Computed values

With DFT-r2SCAN, we obtain for Ni in Pm-3n, No. 223 a net magnetic moment μ of 0.7 Bohr magnetons per atom. Experimentally, Ni (fcc, Fm-3m) has a saturation moment per atom of 0.6 μB.

Calculations on corundum-type Mn2O3 with DFT-PBEsol yield a net magnetic moment μ of 0.8 Bohr magnetons per atom.

Calculations on CrC in Fm-3m, No. 225 with revTPSS yield a net magnetic moment μ of 0.8 Bohr magnetons per atom.

Calculations on ω-Fe in P6/mmm with DFT-r2SCAN yield a net magnetic moment μ of 2.8 Bohr magnetons per atom. When Fe (bcc, Im-3m) is measured, the saturation moment per atom is 2.2 μB.

With PBEsol+U, we obtain for CaLaCeZn in I4/mmm, No. 139 a net magnetic moment μ of 0.3 Bohr magnetons per atom.

Calculations on VInF3 in Pm-3m, No. 221 with WC yield a net magnetic moment μ of 0.0 Bohr magnetons per atom.

With DFT-r2SCAN, we obtain for TiZrVSe6 in R3, No. 146 (with the lattice vectors of TiZrSnSe6) a net magnetic moment μ of 0.1 Bohr magnetons per atom.

Calculations on CoBi2O6 in P-31m (+0.8% uniaxial strain along [0001]) with LDA+U yield a net magnetic moment μ of 0.3 Bohr magnetons per atom.

Calculations on anti-ThCr2Si2-type Er2BiO2 with AM05+U yield a net magnetic moment μ of 1.1 Bohr magnetons per atom.

Calculations on Mn3Ir in Pm-3m, No. 221 with DFT-PBEsol (remark: doubtful) yield a net magnetic moment μ of 0.3 Bohr magnetons per atom.

With LDA+U, we obtain for VB2F8 in C2/m, No. 12 a net magnetic moment μ of 0.3 Bohr magnetons per atom.

With r²SCAN+rVV10, we obtain for AgMnInTe3 in P1, No. 1 ((100)-plane biaxial strain: +1.5%) a net magnetic moment μ of 0.0 Bohr magnetons per atom.

With r²SCAN+rVV10, we obtain for TiRhNi2 in I4/mmm, No. 139 a net magnetic moment μ of 0.3 Bohr magnetons per atom.

With DFT-PBEsol, we obtain for MnRh2Al3 in P4/mmm, No. 123 ((001)-plane biaxial strain: -1.5%) a net magnetic moment μ of 0.3 Bohr magnetons per atom.

Calculations on SrZrCo2 in P4/mmm (on the lattice of CaZrCo2) with DFT-HSE06 yield a net magnetic moment μ of 0.5 Bohr magnetons per atom.

With r²SCAN+D3(BJ), we obtain for V2HfWS8 in Pmm2, No. 25 a net magnetic moment μ of 0.1 Bohr magnetons per atom.

Calculations on Ti3Zr in Cmmm, No. 65 (with the lattice vectors of Sc3Zr) with LDA (VWN) yield a net magnetic moment μ of 0.0 Bohr magnetons per atom.

With r²SCAN+rVV10, we obtain for Hf8CoRhZn2 in I4/mmm, No. 139 a net magnetic moment μ of 0.1 Bohr magnetons per atom.

With AM05, we obtain for Mn3Pt2 in P4/mmm (-2% uniaxial strain along [100]) (remark: not the ground state; doubtful) a net magnetic moment μ of 1.7 Bohr magnetons per atom.

Calculations on TiCo4Ag3 in I4/mmm with DFT (LDA) yield a net magnetic moment μ of 0.6 Bohr magnetons per atom.

With PBEsol+SOC, we obtain for Sm2ZnAl in P4/mmm, No. 123 a net magnetic moment μ of 3.0 Bohr magnetons per atom.

With DFT-r2SCAN, we obtain for MgCu2WO6 in R3, No. 146 a net magnetic moment μ of 0.2 Bohr magnetons per atom.

With DFT-HSE06, we obtain for Co4Rh in I4/m, No. 87 (+2% (001) biaxial strain, out-of-plane dimension fixed) a net magnetic moment μ of 1.8 Bohr magnetons per atom.

Calculations on Cr3Co4Ge2 in P-3m1 with DFT-PBEsol yield a net magnetic moment μ of 0.8 Bohr magnetons per atom.

With DFT-HSE06, we obtain for A-Gd2O3 ((10-10)-plane biaxial strain: -3.6%) a net magnetic moment μ of 2.8 Bohr magnetons per atom.

With rMS-RPBEl, we obtain for Co2RuSn in Fm-3m, No. 225 a net magnetic moment μ of 1.1 Bohr magnetons per atom.

With DFT-HSE06, we obtain for Sc2MnAgC in P4/mmm, No. 123 (uniaxial [001] strain of +0.5%) a net magnetic moment μ of 0.0 Bohr magnetons per atom.

Calculations on CrRh2Sn in I4/mmm, No. 139 (+2% [110] uniaxial strain, lateral dimensions fixed) with DFT-r2SCAN yield a net magnetic moment μ of 0.0 Bohr magnetons per atom.

With AM05, we obtain for W2Cr3Fe in Amm2, No. 38 (with the lattice vectors of W2Cr3Mo) a net magnetic moment μ of 0.4 Bohr magnetons per atom.

Calculations on FeCo4Al3 in P4/mmm, No. 123 with HSE12s yield a net magnetic moment μ of 1.3 Bohr magnetons per atom.

With WC, we obtain for Na2TiCrS4 in P2/m, No. 10 (with the lattice vectors of Na2TiCrSe4) a net magnetic moment μ of 0.5 Bohr magnetons per atom.

With r²SCAN+rVV10, we obtain for Fe2NiGa in F-43m, No. 216 a net magnetic moment μ of 1.3 Bohr magnetons per atom. Experimentally, it has a saturation moment per atom of 1.222 μB (inverse Heusler, Hg2CuTi type, SQUID magnetometry).